Simulation summary

Compound, Space group, Method, Computed band gap [eV], experiment
trigonal FrVMo₂O₈, P3̄m1, r²SCAN+U, 1.4, -
BaGa2O(BO3)2, R32, r2SCAN, 4.5, -
tetragonal VCr₅Ga₂, P4̄m2, HSE06, 0.0, -
rhombohedral K₂Sr(SeO₄)₂, R3̄m, HSE06, 6.0, -
Tl2Ba2Ca3Cu4O12, I4/mmm, HSE06, 0.2, -
trigonal Ba₃ScTi₂O₈, P3̄m1, HSE06, 0.0, -
Ca10Al6Si13N30, P1, HSE06, 3.1, -
triclinic AlTiO₃, P1, HSE06, 2.3, -
orthorhombic YWO₄, Cmmm, HSE06, 1.7, -
rhombohedral YAg₃Cl₆, R3̄, HSE06, 4.5, -
hexagonal Zn₂Mo₃O₈, P6₃mc, GW (G0W0 from r²SCAN), 2.9, "band gap 1.75 eV (polar hexagonal A2Mo3O8 (kamiokite type), single crystal, optical transmittance)"
rhombohedral AgRhSe₂, R3̄m, HSE06, 0.9, -
rhombohedral Ba₂La₂ZnW₂O₁₂, R3̄, GW (G0W0 from r²SCAN), 5.2, "band gap 3.75 eV (powder, diffuse reflectance)"
cubic Ca₁₂Bi₄PN₃, Im3̄m, HSE06, 0.9, -
Nb2SeBr3, C2/m, HSE06, 0.0, -
rhombohedral NaMgHSe, R3̄m, r2SCAN, 3.6, -
orthorhombic CsTaB₂O₆, Pmn2₁, HSE06, 5.0, -
HgNp(PO4)2, C2/m, HSE06, 4.0, -
orthorhombic Ba₃ZrAs₃, Cmce, r²SCAN+rVV10, 0.1, -
MnNpBr5, C2/c, r²SCAN+U+rVV10, 1.7, -
Hg3ReF6, C2/m, HSE06, 0.0, -
Cr2TiO5, Cmcm, HSE06, 3.0, -
monoclinic C₁₅H₁₇FN₂O₅, P2₁, HSE06, 3.7, -
monoclinic Tl₂MgF₈, C2/m, r2SCAN, 2.9, -